Computed values

rhombohedral sodium aluminum sulfide (NaAlS2) [R-3m] was studied in DFT-PBEsol, where its bulk elastic modulus equals 63 GPa.
tetragonal ordered Cs0.5Rb0.5F [P4/mmm] was studied in PET-MAD-S 1.6+D3(BJ) (machine-learned potential), where its bulk elastic modulus equals 35 GPa.
Within DFT-r2SCAN, orthorhombic lutetium manganese nickel silicide (Lu2Mn3NiSi4) [C222] (remark: doubtful) is found to have a bulk elastic modulus of 127 GPa.
Ni2Pt2Al [C2/m] was studied in DFT-r2SCAN, where its bulk elastic modulus equals 224 GPa.
Within PET-OMAD-S (machine-learned potential), Mg3ZnSi2O8 [R-3m] is found to have a bulk elastic modulus of 183 GPa.
Within SevenNet-0 (machine-learned potential), orthorhombic IrNiGeSi [Pmc2_1] (remark: doubtful: it relaxed to a cell whose proportions differ from the given one's by over 8%) is found to have a bulk elastic modulus of 161 GPa.
Within DFT-PBEsol, anti-NiAs-type niobium nitride (at 10 gigapascals) is found to have a bulk elastic modulus of 385 GPa. As measured, NbN (hexagonal epsilon, P63/mmc) at ambient pressure has a bulk modulus of 373 GPa (ceramic, 300 K, ultrasonic measurements).
monoclinic SnSi4Ge2C [Cm] was studied in PET-OMAD-S (machine-learned potential), where its bulk elastic modulus equals 89 GPa.